DFT results

According to r2SCAN, the point defect Sc_Nb (8-fold site) in Nb₅Si₃ (space group P6₃/mcm, no. 193) (1-in-20 replacement) has a lattice constant a of 7.563 Å, a lattice constant c of 5.267 Å, a mean distance from the doped site to its 8 nearest neighbours of 2.683 Å and a change in volume per atom of 0.472 %. Measurements on Np2Se5 (P42/nmc) find a = 5.449, c = 10.643 Å (100 K, diffraction). According to PBEsol, Np2Se5 (space group P42/nmc) has a lattice constant a of 5.396 Å and a lattice constant c of 10.31 Å. At the r2SCAN level, Hf₅In₃ (space group P4/mmm, no. 123) shows a lattice constant a of 3.115 Å, a lattice constant c of 18.01 Å, a density of 11.76 g/cm³, a mean distance to the nearest neighbour of 3.097 Å and a shortest distance between two atoms of 3.083 Å. According to r2SCAN, BaAg₂InSn (space group Imm2, no. 44) has a lattice constant a of 4.733 Å, a lattice constant b of 4.855 Å, a lattice constant c of 11.81 Å, a density of 7.177 g/cm³, a mean distance to the nearest neighbour of 2.969 Å and a shortest distance between two atoms of 2.784 Å.